DFT results

Compound & Space group & Case & Functional & Remark & net magnetization [μB per atom] & measured \\
\hline
FePt6Ni & P4/mmm & +3% biaxial strain in the (001) plane & DFT (r2SCAN) & - & 0.24 & - \\
Co4Pt & I4/m & spins parallel & DFT (LDA) & - & 1.31 & - \\
HfCo4Ge3 & I4/mmm & - & rMS-RPBEl & - & 0.28 & - \\
Fe4CoNi15 & P4/mmm & - & hybrid DFT (HSE06) & - & 1.40 & - \\
UWB4 & Cmmm & - & hybrid DFT (HSE06) & - & 0.28 & - \\
Hf2VS2Se4 & Cm & +1% biaxial strain in the (001) plane & vdW-DF2 & - & 0.12 & - \\
UPdBi2 & P4/nmm & - & BLYP & - & 0.00 & - \\
Ni2Ir4GaAl & P4/mmm & - & r2SCAN-L & - & 0.44 & - \\
Ni2O3 & Ia-3 & - & DFT (LDA) & - & 0.00 & - \\
C20H16Br4FeS8Se8 & P-1 & -0.8% biaxial strain in the (010) plane & r2SCAN+D3(BJ) & - & 0.08 & - \\
L12-ordered CoPt3 & - & - & DFT (PBEsol) & - & 0.71 & saturation moment per atom 0.7 μB \\
La2Fe17 & R-3m & - & hybrid DFT (HSE06) & - & 2.36 & - \\
L12 FePt3 & Pm-3m & +1.6% biaxial strain in the (001) plane, other dimensions held & SCAN+rVV10 & not the ground state & 1.15 & unstrained Fe0.25Pt0.75 (alloy, Fm-3m): saturation moment per atom 0.94 μB (4.2 K, magnetization) \\
Fe5Sn2Si & Cmmm & - & hybrid DFT (HSE06) & not the ground state; doubtful: the run may have ended in a false, metastable or unconverged electronic or spin state & 1.15 & - \\
Pt2NiAgCo8 & P2/m & +2% uniaxial strain along [010] & DFT (PBEsol) & - & 1.26 & - \\
Mn2Mg5Ga & Pbam & - & MS0 & - & 0.95 & - \\
HfSnVS6 & P312 & - & r2SCAN+rVV10 & - & 0.11 & - \\
Pd9Ni2S & P4/mmm & - & DFT (PBEsol) & doubtful & 0.30 & - \\
W2VS5Te & P3m1 & - & DFT (r2SCAN) & - & 0.10 & - \\
Ti2FeIr2PdZnGa & I212121 & +1.2% uniaxial strain along [100] & hybrid DFT (HSE06) & - & 0.23 & - \\
AcFeO6Br & P312 & on the lattice of AcFeO6I & DFT (PBEsol) & doubtful & 0.22 & - \\
CrRuIrGa & R3m & -2% uniaxial strain along [1-100] & DFT (r2SCAN) & - & 0.00 & - \\
V2FePt9 & P4/mmm & - & HSE12 & doubtful: the cell isn't fully relaxed & 0.86 & - \\
Au4Ni3 & Cm & - & v2-sregTM & - & 0.20 & - \\